Within DFT-PBEsol, an ultrathin sheet of HfZrS4 (C2/m) (1L) (remark: doubtful: it includes the strain energy of another functional's geometry) is found to have a formation energy of -1.66 eV/atom.
Within DFT-PBEsol, In replacing Ti (In_{Ti}) (site 3 of 3) in TiSiC2 (P3m1) (on 1 of 9 sublattice sites) is found to have a calculated largest energy gap near the Fermi level of 1.014 eV and a calculated energy gap between occupied and unoccupied states of 0.000 eV.
Within DFT (LDA), the (11-20) face of Zn2SeTe (R3m) (d_slab = 6.2 Å) is found to have a valence band maximum below the vacuum level of 5.63 eV.
Within WC, the (001) face of Pt2Al9 (P21/c) (d_slab = 4.4 Å) is found to have an electron work function of 4.19 eV.
The (110) face of CsCl-type VMn (d_slab = 9.9 Å) was studied in DFT (LDA) (remark: doubtful), where its mean density of states in a window of roughly ±0.2 eV centred on EF equals 0.881 states/eV per atom.
An ultrathin sheet of CuSnO2 (P4mm) (4 layers thick) was studied in PBE+D3(BJ) (remark: doubtful), where its electron work function equals 5.05 eV.
Within DFT (LDA), GeBi2Te4 (R-3m) is found to have a calculated direct band gap of 0.446 eV. When GeBi2Te4 (R-3m) is measured, the band gap is 0.19 eV (trigonal).
The (110) surface of rock-salt TiC (Fm-3m) (9.1 Å film) was studied in DFT-PBEsol, where its electron work function equals 3.86 eV. Experiment gives it a work function of 3.7 eV ((110) face).
Within DFT-PBEsol, Zn2SnO4 (Pbam) is found to have a bulk elastic modulus of 161 GPa. In the lab, Zn2SnO4 (inverse cubic spinel, Fd-3m) shows a bulk modulus of 150 GPa (300 K, high-pressure synchrotron powder XRD).
Within PBE+D3(BJ), W3MoSe8 (Pmm2) is found to have a cell parameter a of 3.277 Å, a cell length b of 12.76 Å and a unit cell dimension c of 5.677 Å.
In3GaAl2P2As4 (Pm) was studied in DFT-PBEsol, where its average bond length from Ga to its 4 closest atoms equals 2.446 Å and its average bond length from In to its 4 closest atoms equals 2.580 Å.
Within DFT-PBEsol, Al6AsP2Sb3 (P31m) (remark: doubtful: the gap is so narrow that the bands may be inverted) is found to have a harmonic mean of the directional hole effective masses of 0.257 m₀.
Within DFT (r2SCAN), Pb replacing Ga (Pb_{Ga}) in Hf2GaSb3 (P-4m2) (on 1 of 4 sublattice sites) is found to have an energy of substitution of 1.24 eV.
Within DFT-PBEsol, the (11-20) surface of CaPbTe2 (R-3m) (6.8 Å film) is found to have an E_vac − E_CBM of 3.75 eV.
Within rSCAN, KNa3Ag8S6 (Cm) (remark: doubtful: it includes the strain energy of another functional's geometry) is found to have a formation energy of -0.53 eV/atom.
The (10-11) face of Li2ZrN2 (P-3m1) (d_slab = 5.0 Å) was studied in DFT-PBEsol, where its E_vac − E_CBM equals 1.21 eV.